First-principles data

According to PBE+D3(BJ), ReSSe [P63mc] has a unit-cell edge length a of 3.131 Å, a cell length c of 12.58 Å, a volumetric mass density of 9.244 g cm⁻³ and an average nearest-neighbor distance ⟨dNN⟩ of 2.435 Å.

At the HSE06@PBE level, a sheet of SnGeSb4S8 (remark: doubtful: the step to a band edge, which was taken from another method's bands, may not hold here) shows an IP of 6.24 eV.

According to EAM (force field), TiCo2Al [P4/mmm] (remark: doubtful: it relaxed to a cell whose proportions differ from the given one's by over 8%) has a mean atomic volume of 13.9 A^3/atom.

At the DFT-PBE level, F5Mo2 [C2/c] (remark: not the ground state; doubtful) shows a mean first-shell distance at the Mo site of 2.070 Å.

At the DFT-PBE level, Ge3N8Zr3 [C2] shows a mean atomic volume of 13.0 A^3/atom.

At the PET-OMat-S (machine-learned potential) level, LaMn4Zn8 [I4/mmm] shows a bulk modulus K of 26 GPa.

According to DFT-PBE, Al3InO8Zn2 [Cm] (-1.5% (010) biaxial strain) has a unit-cell edge length a of 16.99 Å, a b lattice parameter of 3.226 Å, a cell length c of 5.460 Å, a volumetric mass density of 5.077 g cm⁻³, an average nearest-neighbor distance ⟨dNN⟩ of 1.913 Å and a shortest bond length from Al to its first coordination sphere of 1.821 Å.

According to PET-MAD-S 1.6 (machine-learned potential), Si2TaTi [Pmm2] (at 2.5 GPa) has a mean atomic volume of 14.8 A^3/atom.

At the PBE+U level, MoNi2O8W [C2/m] shows a formation energy per atom of -1.85 eV atom⁻¹.

According to LAK, cubic HfO2 [Fm-3m] has a calculated E_gap of 4.46 eV. As measured, HfO2 (phase not stated) has a band gap of 6.0 eV (gate oxide).

At the DFT-PBEsol level, ScGa2Al2N5 [R3m] (at 5 GPa) shows a calculated minimum vertical band gap of 2.751 eV.

According to rVV10, NTa2 [P63/mmc] (remark: doubtful: it includes the strain energy of another functional's geometry) has a formation energy per atom of -0.69 eV atom⁻¹. Experimentally, NTa2 (phase not stated) has a formation enthalpy of -65.2 kcal/mol (298 K).

At the DFT-PBE level, K2Te [Fm-3m] shows a mean atomic volume of 46.6 A^3/atom. When K2Te (Fm-3m) is measured, the volume is 46.50 Å³/atom (diffraction).

At the optB86b-vdW level, O6SnSr2Zr [Pmna] (remark: doubtful: it includes the strain energy of another functional's geometry) shows a formation energy per atom of -3.04 eV atom⁻¹.

According to DFT-PBE, Ni3ZnO4 [Pm-3n] has a mean atomic volume of 9.6 A^3/atom.

At the DFT-PBEsol level, AgInOTe [P3m1] shows a calculated E_gap of 0.00 eV.